Computed values

Task: estimate the HSE result for orthorhombic MnFeCo6B4 [Amm2, orthorhombic].
Answer: density of states within about 0.4 eV of the Fermi level 0.233 states/eV per atom, spin polarisation near the Fermi level -14.62 % and largest spin moment on one atom 3.469 μB

Q: What does PET-OMat-S (machine-learned potential) give for tetragonal CsLiSe [P42/mmc, tetragonal] (remark: without LO-TO splitting)?
A: The highest zone-center phonon is 172 cm-1.

Task: estimate the r²SCAN result for tetragonal Cs2CdGeS4 [I-4, tetragonal].
Answer: formation energy -1.04 eV/atom

Q: What does rSCAN give for orthorhombic LiAgSe [Cmme, orthorhombic]?
A: The calculated band gap is 2.07 eV.

Task: estimate the GGA-PBEsol result for CoGe [Pnma] (-3% biaxial strain in the (010) plane, other dimensions held) (remark: without LO-TO splitting).
Answer: highest zone-center phonon 346 cm-1

Q: What does MACE-MPA-0 (machine-learned potential) give for tetragonal MgPt2Al [P4/mmm, tetragonal]?
A: The volume is 15.2 Å³/atom.

Q: What does PET-OMAD-S (machine-learned potential) give for ZrNbCN [P4/mmm]?
A: The bulk modulus is 258 GPa.

Q: What does GGA-PBEsol give for orthorhombic Y2S2Te [Immm, orthorhombic]?
A: The bulk modulus is 50 GPa.

Task: estimate the GGA-PBEsol result for rhombohedral HfSi5C6 [R3, rhombohedral].
Answer: electron effective mass 0.44 m_e

Task: estimate the PET-OMat-S (machine-learned potential) result for tetragonal AuAg2Zn [P4/mmm, tetragonal].
Answer: formation energy -0.11 eV/atom

Q: What does HSE give for stannite Cu2CdSnSe4 [I-42m, tetragonal]?
A: The volume is 24.8 Å³/atom.
In experiments on it, the volume is 24.26 Å³/atom (diffraction).

Q: What does r²SCAN give for orthorhombic MgZnO2 [Pmn21, orthorhombic] (biaxially strained by +0.8% in the (001) plane)?
A: The longest distance from Mg to its first shell of neighbours is 1.990 Å and the strain normal to the (001) plane is -1.224 %.

Q: What does GGA-PBEsol give for rhombohedral MnAlH6 [R-3, rhombohedral]?
A: The density of states within about 0.2 eV of the Fermi level is 0.433 states/eV per atom, the spin polarisation near the Fermi level is -83.04 %, the shear modulus (Hill average) is 18.61 GPa, the Young's modulus (Hill average) is 47.44 GPa, the elastic constant C11 is 49.38 GPa and the elastic constant C12 is 26.17 GPa.

Task: estimate the r²SCAN result for tetragonal Ba2ScAgO4 [P4/mmm, tetragonal] (remark: without LO-TO splitting).
Answer: highest zone-center phonon 613 cm-1

Task: estimate the GGA-PBEsol result for tetragonal AgCu2AsSe4 [I-42m, tetragonal].
Answer: bulk modulus 67 GPa

Task: estimate the r²SCAN result for orthorhombic Rb2GeClBr3 [Immm, orthorhombic].
Answer: lowest optical phonon at the zone centre (negative if imaginary) -126.5 cm⁻¹

Task: estimate the r²SCAN result for AgMg2AlS4 [I-42m].
Answer: electron effective mass 0.26 m_e

Q: What does DFT-LDA give for orthorhombic CaGaAlSe4 [Cmcm, orthorhombic]?
A: The formation energy is -1.03 eV/atom.

Q: What does WC give for zinc-blende HgSe [F-43m, cubic] (biaxially strained by -2% in the (111) plane)?
A: The energy relative to the unstrained cell is 6.030 meV/atom and the mean in-plane stress, positive in tension is -1.628 GPa.

Q: What does r²SCAN give for monoclinic BaSrHfS4 [P21/m, monoclinic]?
A: The hole mass (harmonic mean over directions) is 1.464 m_e.

Q: What does r²SCAN give for GaAl2N3 [P63mc] (+1% biaxial strain in the (0001) plane)?
A: The energy relative to the unstrained cell is 2.950 meV/atom and the mean in-plane stress, positive in tension is 4.610 GPa.

Task: estimate the r²SCAN result for cubic BaSnF6 [Fm-3m, cubic] (biaxially strained by -0.8% in the (001) plane).
Answer: static dielectric constant 4.5

Q: What does MS-PBEl give for tetragonal BaAu2Sn2 [I4/mmm, tetragonal] (strained +1.5% in shear between [110] and [001])?
A: The calculated band gap is 0.00 eV.

Q: What does PET-MAD-S 1.6 (machine-learned potential) give for TaSnSe2 [P-6m2]?
A: The bulk modulus is 56 GPa.

Task: estimate the PET-MAD-S 1.6 (machine-learned potential) result for orthorhombic Hf2Nb2CN3 [Pmmm, orthorhombic].
Answer: volume 11.4 Å³/atom

Task: estimate the HSE result for TaZr2W2Mo [Amm2].
Answer: volume 17.9 Å³/atom

Task: estimate the MACE-MPA-0 (machine-learned potential) result for Ir2NiAgAl4 [Cmmm].
Answer: volume 13.9 Å³/atom

Q: What does HSE give for orthorhombic Ag3Bi [Pmmn, orthorhombic]?
A: The volume is 20.8 Å³/atom.

Task: estimate the r²SCAN+D3(BJ)-ATM result for orthorhombic BeZnSe2 [Pmn21, orthorhombic].
Answer: formation energy -0.87 eV/atom

Task: estimate the HSE06+D3 result for triclinic Hf2Cl4IBr3 [P1, triclinic].
Answer: volume 33.4 Å³/atom

Q: What does DD-r²SCANH+SOC give for monoclinic BiTeBr [P21/m, monoclinic]?
A: The calculated smallest direct gap is 1.466 eV.
In experiments on BiTeBr (P3m1), the smallest direct gap is 0.59 eV (absorption edge).

Q: What does MACE-MPA-0 (machine-learned potential) give for tetragonal SrCuO2 (uniaxially strained by +2.4% along [110])?
A: The volume is 13.8 Å³/atom.